DFT results

crystal & symmetry & system & theory & remark & calculated band gap E$_g$ [eV] & measured \\
\hline
ScAl(OH)6 & R-3 & - & PBE0 & - & 7.95 & - \\
K3 O4 Sb1 & P2/c & - & hybrid DFT (HSE06) & - & 3.70 & - \\
Tl2AuPTe4 & I-42m & - & r2SCAN+rVV10 & - & 0.00 & - \\
4H-SnS$_2$ & P6$_3$mc & - & hybrid DFT (HSE06) & - & 2.15 & band gap 2.22 eV (4-layer polytype, optical absorption) \\
Mn4Pd9O26 & C2/m & - & r2SCAN+U & - & 0.61 & - \\
Bi2 Br1 O4 Tl1 & P4/mmm & - & hybrid DFT (HSE06) & - & 2.28 & - \\
Tl2Cu2ZrTe4 & C222 & no spin & DFT (r2SCAN) & - & 0.90 & - \\
NaFeO3 & Fd-3m & - & DFT-PBE & - & 0.00 & - \\
2H-LiTaS$_2$ & - & - & hybrid DFT (HSE06) & - & 1.14 & - \\
Mo2 Nb2 O11 & C2/m & - & DFT (r2SCAN) & - & 0.00 & - \\
Cu1 Li1 Na2 S2 & P$\bar{4}$2m & - & hybrid DFT (HSE06) & - & 2.46 & - \\
P1 Se1 Y1 Zn1 & P6$_3$mc & - & hybrid DFT (HSE06) & - & 1.53 & - \\
KAuS2 & Cmcm & - & DFT (r2SCAN) & - & 1.49 & - \\
Cs2WO4 & P-3m1 & - & hybrid DFT (HSE06) & - & 6.17 & - \\
Cu1 Ni1 O2 & C2/m & - & r2SCAN+U & - & 0.50 & Cu1 Ni1 O2 (phase not stated): band gap 2.4 eV (sol-gel film on p-Si) \\
Ge1 S8 V4 & F$\bar{4}$3m & - & DFT (r2SCAN) & - & 0.14 & band gap 0.3 eV (single crystal, dc resistivity) \\
NbMo3Mn3 & P-6m2 & - & r2SCAN+rVV10 & - & 0.00 & - \\
I6 Pt1 Rb2 & P4/mnc & - & r2SCAN+rVV10 & - & 0.82 & I6 Pt1 Rb2 (Fm-3m): band gap 1.33 eV (powder) \\
Ni1 O2 Zn1 & P4/mmm & - & r2SCAN+U+rVV10 & - & 2.04 & - \\
In3 Sn3 Y2 & Pmmm & - & DFT (r2SCAN) & - & 0.00 & - \\
B2 O3 & Cm & - & r2SCAN+rVV10 & - & 5.87 & B2 O3 (amorphous): optical gap 7.2 eV \\
ordered AgI$_{0.5}$Cl$_{0.5}$ & R32 & - & hybrid DFT (HSE06) & - & 2.77 & - \\
Cd1 Na1 O3 Y1 & C2/m & start: HSE06 & GW (G0W0 from HSE06) & - & 4.54 & - \\
orthorhombic SiS$_2$ & Ibam & - & hybrid DFT (HSE06) & - & 3.84 & - \\
C2 Mn1 N2 Pt1 & C2/m & - & DFT (r2SCAN) & - & 0.00 & - \\
Pr1 Sb1 Te1 Th1 & F$\bar{4}$3m & - & r2SCAN+rVV10 & 4f levels left out & 0.15 & - \\
Al1 La2 N1 O3 & Cmcm & - & hybrid DFT (HSE06) & - & 1.82 & - \\
H4 I7 N1 & R3m & - & hybrid DFT (HSE06) & - & 2.35 & - \\
Al1 B3 O6 & P2$_1$/c & - & r2SCAN+rVV10 & - & 5.97 & - \\
YCuSb2 & P4/nmm & - & hybrid DFT (HSE06) & - & 0.00 & - \\
KLuS2 & P63/mmc & - & hybrid DFT (HSE06) & - & 3.42 & KLuS2 (R-3m): optical gap 4.03 eV (at room temperature, by photoluminescence excitation, on Eu-doped single-crystalline platelets) \\
Ba1 Pt3 Th6 & P6$_3$mc & - & DFT (r2SCAN) & - & 0.00 & - \\